Task: estimate the PBEsol result for a sheet of NaGaSSe.
Answer: mean nearest-neighbour distance 2.610 Å, thickness excluding van der Waals radii 6.375 Å, lattice parameter along the a axis 3.432 Å and mean distance between the sodium site and the 4 closest atoms 2.933 Å

Q: What does r²SCAN give for Al2NP (P-3m1)?
A: The density of states within about 0.2 eV of the Fermi energy is 0.275 states/eV per atom and the average band velocity magnitude at E_F is 10.45 10⁵ m/s.

Task: estimate the optB88-vdW result for ordered SnS1.5Se0.5 (P3m1, no. 156).
Answer: computed E_g (direct) 0.873 eV

Q: What does PBEsol give for zinc-blende NSc (F-43m, no. 216)?
A: The mass per unit volume is 3.437 g/cc, the mean nearest-neighbour distance is 2.099 Å, the lattice parameter along the a axis is 4.848 Å and the mean distance between the scandium site and the 4 closest atoms is 2.099 Å.
When NSc (cubic, Fm-3m) is measured, the density is 4.21 g/cm³ (theoretical density).

Task: estimate the PET-OMAD-S (machine-learned potential) result for a sheet of MoReS4 (+1% uniaxial strain in its plane, at right angles to a shortest lattice vector).
Answer: strain energy per atom 0.879 meV atom⁻¹ and uniaxial stress (tension positive) 0.994 N/m

Q: What does optB88-vdW give for BInNP (P3m1, no. 156) (remark: without LO-TO splitting)?
A: The highest Γ-point phonon frequency is 765 cm⁻¹.

Q: What does LDA give for C3Si2Ta5 (C2/m, no. 12) (at 3 GPa)?
A: The lattice parameter along the a axis is 5.393 Å, the unit cell dimension b is 3.119 Å, the lattice constant c is 15.08 Å, the mass per unit volume is 13.15 g/cc, the mean nearest-neighbour distance is 2.257 Å and the average distance from the Ta site to its first coordination shell is 2.178 Å.

Task: estimate the PBEsol result for EuTl2 (P63/mmc, no. 194) (remark: doubtful).
Answer: density of states within about 0.2 eV of the Fermi energy 0.714 states/eV per atom and spin polarization ratio near the Fermi energy 71.43 %

Q: What does PBE give for high-temperature cubic BaO4S?
A: The computed E_g (direct) is 4.561 eV.

Task: estimate the PBEsol result for ordered Hf0.5Zr0.5O2 (Pmmn, no. 59) (-1% biaxial strain in the (001) plane).
Answer: lattice parameter along the a axis 3.533 Å, unit cell dimension b 3.534 Å, lattice constant c 10.36 Å, mass per unit volume 8.573 g/cc, mean nearest-neighbour distance 2.057 Å and d_min(Hf–first shell) 2.051 Å

Q: What does PBE give for ordered Ge0.3Si0.7 (Imm2, no. 44) (-1.5% biaxial strain in the (001) plane)?
A: The effective mass of electrons is 0.25 m0.

Q: What does GW (G0W0 from PBE) give for Cl2IK3 (P-6m2, no. 187)?
A: The computed E_g (direct) is 5.662 eV.

Q: What does HSE06@PBE give for ordered W0.75Mo0.25SSe (Pmm2, no. 25)?
A: The computed E_g (direct) is 1.504 eV.

Task: estimate the HSE06 result for Cd3CuO4 (C2/m, no. 12).
Answer: maximum local spin moment 0.755 μB

Task: estimate the PBE result for LaPb2TaO6 (R3).
Answer: formation energy -2.31 eV atom⁻¹

Q: What does PBE give for CaCdPI (Pmm2) (at 1 GPa)?
A: The effective mass of electrons is 0.25 m0.

Task: estimate the r²SCAN result for AlMnNaO4 (P6222, no. 180).
Answer: maximum local spin moment 2.780 μB

Task: estimate the HSE06 result for ordered Ga0.5Al0.5Sb0.25As0.75 (Amm2, no. 38) (-0.75% uniaxial strain along [010]).
Answer: computed E_g (direct) 1.148 eV

Q: What does r²SCAN+rVV10 give for MoReS2Se2 (R3m, no. 160)?
A: The density of states within about 0.2 eV of the Fermi energy is 0.508 states/eV per atom.

Task: estimate the SevenNet-l3i5 (machine-learned potential) result for Al2As3Ga (I-4m2, no. 119) (+1% biaxial strain in the (110) plane).
Answer: lowest Γ-point phonon frequency excluding acoustic modes (imaginary reported as negative) 83.36 cm⁻¹

Q: What does r²SCAN give for cubic BaPbO3 (Pm-3m)?
A: The atomic volume is 16.0 Å³/atom.
Experimentally, BaPbO3 (C2/m) has a volume of 15.47 Å³/atom (diffraction).

Task: estimate the MEAM (force field) result for MnFe2Ni (C2/m) (+2% biaxial strain in the (001) plane).
Answer: strain energy per atom 5.014 meV atom⁻¹ and average of the two in-plane principal stresses (tension taken as positive) 3.174 GPa

Q: What does PBEsol give for Co6Cu5Ru3 (P3m1, no. 156) (-1% uniaxial strain along [0001])?
A: The density of states within about 0.4 eV of the Fermi energy is 0.985 states/eV per atom, the spin polarization ratio near the Fermi energy is -20.64 %, the maximum local spin moment is 1.594 μB, the strain energy per atom is 1.190 meV atom⁻¹ and the uniaxial normal stress (compression negative) is -3.168 GPa.

Q: What does PBEsol give for LiNbO3-type LiO3Ta (-2.4% biaxial strain in the (11-20) plane)?
A: The atomic volume is 10.1 Å³/atom.
Experimentally, unstrained LiO3Ta (R3c) has a volume of 10.57 Å³/atom (293 K, diffraction).